DFT results

r²SCAN gives TaPt [P4/nmm] an a-axis length of 3.345 angstrom, a length of lattice vector c of 5.970 angstrom, a ρ_calc of 18.69 g/cm³ and a mean nearest-neighbour (NN) spacing of 2.691 angstrom.
When InBr (Cmcm) is measured, a = 4.46, b = 12.39, c = 4.73 Å (diffraction, on the paper's own axes) and the density is 4.98 g/cm³. PBEsol gives InBr [Cmcm] an a-axis length of 4.470 angstrom, a unit cell dimension b of 12.03 angstrom, a length of lattice vector c of 4.498 angstrom, a ρ_calc of 5.346 g/cm³, a mean nearest-neighbour (NN) spacing of 2.986 angstrom and an average distance from Br to its 5 nearest neighbors of 3.170 angstrom.
In the lab, SbBr3 (phase not stated) at ambient pressure shows a density of 4.35 g/cm³ (298 K). rVV10 gives SbBr3 (antimony tribromide) [P-1, triclinic] (under 2 GPa) an a-axis length of 6.533 angstrom, a unit cell dimension b of 6.833 angstrom, a length of lattice vector c of 6.830 angstrom, a ρ_calc of 4.843 g/cm³, a mean nearest-neighbour (NN) spacing of 2.837 angstrom and a distance from bromine to the closest atom in its first coordination shell of 2.833 angstrom.
Experimentally, As2Te3 (R-3m) has a = 4.047, c = 29.492 Å (300 K, powder diffraction). Experimentally, As2Te3 (monoclinic, C2/m) has a density of 6.25 g/cm³. r2SCAN+D3(BJ) predicts that beta-As2Te3 [R-3m] has an a-axis length of 4.045 angstrom, a length of lattice vector c of 29.68 angstrom, a ρ_calc of 6.309 g/cm³, a mean nearest-neighbour (NN) spacing of 2.854 angstrom, a distance from tellurium to the closest atom in its first coordination shell of 2.825 angstrom and a longest Te bond length in the first coordination shell of 2.972 angstrom.